DFT results

With DFT (r2SCAN), we obtain for cubic Mn$_7$Fe (Im-3m) a largest local moment of 3.61 μ_B, a magnetisation μ$_{0M}$ of 0.52 T and a magnitude of the spin polarization at the Fermi level of 32 %.
With DFT (r2SCAN), we obtain for Cr3BO6 (Pnma) a crystal density of 4.77 g/cm3, a decomposition energy (negative if stable) of 20 meV/atom and a crystal binding energy relative to isolated atoms of 5.83 eV per atom.
With hybrid DFT (HSE06), we obtain for Si2N3H (Cmc21) a calculated minimum direct energy gap of 6.88 eV.
Calculations on trigonal Zn$_3$MnS$_4$ (P3m1) with r2SCAN+rVV10 yield a largest local moment of 4.08 μ_B, a magnetisation μ$_{0M}$ of 0.00 T and an energy gain of the FM state over the most stable alternative spin configuration of -145 meV per magnetic atom.
Calculations on the (102) face of orthorhombic hafnium titanate (P2$_1$2$_1$2) with DFT (r2SCAN) yield an E$_{vac}$ − E$_{VBM}$ of 7.84 eV.
Calculations on tetragonal CuAl$_3$P$_2$Se$_2$ (P-4m2) with r2SCAN+rVV10 yield a calculated electronic band gap of 1.16 eV.
Calculations on the (100) face of orthorhombic Ag$_2$GeSeS$_2$ (Cmc2$_1$) with r2SCAN+rVV10 yield an E$_{vac}$ − E$_{VBM}$ of 5.75 eV.
Calculations on monoclinic Sn$_4$Te$_3$Se (P2/c) with HSE06 with spin-orbit coupling yield a minimum direct gap minus fundamental gap from HSE06 with spin-orbit coupling of 0.03 eV and a SOC-induced band gap narrowing (HSE06) of -0.14 eV.
With DFT (r2SCAN), we obtain for tetragonal YZr$_4$N$_4$ (I4/m) a magnetic moment of 0.00 μ_B/atom.
With DFT (r2SCAN), we obtain for tetragonal vanadium dihydride (I4/mmm) a bulk modulus of 124 GPa.
Calculations on CsGa2 (P21/m) with r2SCAN+rVV10 yield a calculated electronic band gap of 0.00 eV.
Calculations on the (122) surface of POBr3 (Pnma) with r2SCAN+rVV10 yield a γ$_{surf}$ of 0.14 J m⁻².
With r2SCAN+U+rVV10, we obtain for orthorhombic copper metasilicate (Pmma) a volume of 11.2 A^3/atom. Experiment gives CuSiO3 (R-3) a volume of 15.50 Å³/atom (diffraction).
With r2SCAN+rVV10, we obtain for the (010) face of monoclinic InTeS (P2$_1$/c) a γ$_{surf}$ of 0.42 J m⁻².
With DFT (r2SCAN), we obtain for tetragonal Rh$_2$AgZn$_3$ (P4/mmm) a crystal density of 10.08 g/cm3, a crystal binding energy relative to isolated atoms of 3.38 eV per atom and a Fermi-level density of states of 0.235 per eV per atom.
With diffusion Monte Carlo on cohesion (with LDA's fixed nodes, against r2SCAN+rVV10), we obtain for orthorhombic caesium tetrafluorobromate (Immm) a DMC correction to the cohesive energy of -0.22 eV per atom.
Calculations on monoclinic NaIrF$_5$ (C2/c) with DFT (r2SCAN) yield a volume of 14.7 A^3/atom.
Calculations on Pb2MgWO6 (Fm-3m) with hybrid DFT (HSE06) yield a calculated minimum direct energy gap of 3.83 eV and a calculated SOC-corrected band gap of 3.42 eV.
With AMSET (on r2SCAN's bands), we obtain for orthorhombic SbSe$_2$ (Cmc2$_1$) an electron mobility in the cell of 83.7 cm² V⁻¹ s⁻¹ and a hole mobility (μ$_h$) of the cell's absorber of 61.8 cm² V⁻¹ s⁻¹.
Calculations on tetragonal LiHgAsO$_4$ (I-4) with DFT (r2SCAN) yield a calculated electronic band gap of 2.22 eV.
With r2SCAN+rVV10, we obtain for monoclinic Sb$_2$AsS$_2$ (C2/m) a magnetic moment of 0.00 μ_B/atom.
With DFT (r2SCAN), we obtain for tetragonal MnCo$_4$Ga$_5$ (P4/mmm) a G of 76 GPa and a modulus of elasticity of 196 GPa.
Calculations on half-Heusler VCoSb with the relaxation of a second structure type (r2SCAN) yield a calculated Kohn–Sham gap of the ZrBeSi-type polymorph relative to the original structure of 0.00 eV and a change in volume ΔV/V$_0$ upon adopting the ZrBeSi prototype structure of -9.5 %.
Calculations on cubic In$_2$V$_2$O$_7$ (Fd-3m) with hybrid DFT (HSE06) yield a calculated minimum direct energy gap of 2.64 eV, a crystal density of 6.24 g/cm3 and a decomposition energy (negative if stable) of 91 meV/atom.
With r2SCAN+rVV10, we obtain for the (31-1) face of monoclinic TlSeS (C2/c) (remark: perhaps lowered by a distortion) a γ$_{surf}$ of 0.27 J m⁻².
With DFT (r2SCAN), we obtain for B2 SmCd a bulk modulus of 56 GPa.
Calculations on TbMoB4 (Pbam) with hybrid DFT (HSE06) (remark: 4f levels left out) yield a calculated minimum direct energy gap of 0.59 eV and a calculated SOC-corrected band gap of 0.46 eV.
Calculations on the (210) surface of Zr2S (Pnnm) with DFT (r2SCAN) yield a γ$_{surf}$ of 1.51 J m⁻².
With the RPA on formation and cohesion (on r2SCAN's orbitals), we obtain for orthorhombic RaBiO$_2$I (Cmcm) a cohesive energy E$_{coh}$ from ACFDT-RPA of 3.98 eV per atom and an ACFDT-RPA formation energy of -1.981 eV per atom.
Calculations on monoclinic Cs$_2$CuMnCl$_6$ (C2/m) with hybrid DFT (HSE06) yield a calculated electronic band gap of 1.80 eV.
With DFT (r2SCAN), we obtain for ZnGa2SiAs4 (I-42m) a formation energy of -0.37 eV per atom.
Calculations on rhombohedral Fe$_6$Ga (R-3m) with DFT (r2SCAN) yield a formation energy of -0.07 eV per atom.